DFT results

compound; symmetry; system; method; remark; calculated E_g [eV]; measured
tetragonal iron aluminum silicide Fe2AlSi; No. 123; -3.6% biaxial strain in the (100) plane; hybrid DFT (HSE06); -; 0.00; -
tetragonal titanium tantalum zirconium nitride Ti2TaZrN4; No. 139; on the lattice of Ti2TaNbN4; HISS+SOC; -; 0.00; -
orthorhombic intermetallic Nb2PtAl3; No. 65; -1% biaxial strain in the (001) plane; DFT-PBEsol; -; 0.00; -
rhombohedral ZnPb3S2Se2; No. 160; on the lattice of Pb3CdS2Se2; MN15-L; -; 0.73; -
trigonal molybdenum cadmium indium fluoride MoCdInF6; No. 149; -; hybrid DFT (HSE06); -; 3.06; -
rhombohedral scandium indium nitride ScInN2; No. 160; -0.75% uniaxial strain along [0001]; GW (G0W0 from HSE06); -; 2.41; -
tetragonal aluminum scandium indium nitride AlScIn2N4; No. 139; at 8 GPa; DFT (LDA); -; 1.21; -
trigonal lanthanum hafnium niobium oxide LaHfNbO6; No. 163; -; HSE12+SOC; -; 5.87; -
Cu2Ga3; P-3m1; -; optB88-vdW; -; 0.00; -
trigonal palladium oxide PdO2; No. 164; -; vdW-DF3-opt1; -; 0.83; -
WHfMoO6; P312; -; HISS; doubtful; 1.24; -
rhombohedral perovskite NbKO3; -; -; DFT (LDA); -; 1.92; -
cubic intermetallic TiTaCr4; No. 216; +1% biaxial strain in the (110) plane; HSE03+SOC; -; 0.00; -
trigonal iridium nickel silicide Ir2NiSi6; No. 164; on the lattice of Co2NiSi6; hybrid DFT (HSE06); -; 0.00; -
CrB-type NbB; No. 63; +1.6% biaxial strain in the (001) plane; OFR2; -; 0.00; unstrained NbB (Cmcm): band gap 0 eV (a metal, no gap)
monoclinic iridium cadmium aluminum boride Ir4Cd4AlB; No. 12; -; hybrid DFT (HSE06); -; 0.00; -
R-Nb2O5; -; -; HSE06+D3(BJ); -; 3.79; Nb2O5 (phase not stated): band gap 3.4 eV (n-type)
monoclinic Al3GaPAs3; No. 8; -; r²SCAN+D3(BJ); -; 1.75; -
rhombohedral Ti3S3Se2Te; No. 146; -; r²SCAN+D3(BJ); -; 0.00; -
orthorhombic Ga5As4Bi; No. 44; -; DFT (LDA); -; 0.00; -
orthorhombic intermetallic Au5Al3; No. 65; -; vdW-DF-cx; -; 0.00; -
orthorhombic iron iridium silicide FeIrSi8; No. 65; -; DFT (r2SCAN); -; 0.00; -
hexagonal tin cobalt germanide SnCo3Ge2; No. 191; -; r²SCAN+rVV10; -; 0.00; -
orthorhombic hafnium tantalum carbide HfTa2C2; No. 71; -; DFT (LDA); -; 0.00; -
ZrOHI; R-3m; at 4 GPa; r²SCAN+D3(BJ); -; 2.43; -
cubic vanadium silicide VSi; No. 198; on the lattice of WSi; rev-vdW-DF2; -; 0.00; -
hexagonal magnesium zinc oxide Mg5ZnO6; No. 187; at 2 GPa; DFT (LDA); -; 2.81; -
orthorhombic intermetallic LaYGaAl; No. 38; -; DFT (r2SCAN); -; 0.00; -
InGa2B2N5; R3m; at 1.5 GPa; hybrid DFT (HSE06); -; 2.24; -
orthorhombic barium strontium cadmium antimonide BaSrCdSb2; No. 36; -; DFT (LDA); -; 0.43; -
cubic spinel Ga2ZnO4; -; at 6 GPa; hybrid DFT (HSE06); -; 4.58; -
hexagonal ZnCaOS; No. 186; -; DFT (LDA); -; 3.04; band gap 3.7 eV (hexagonal)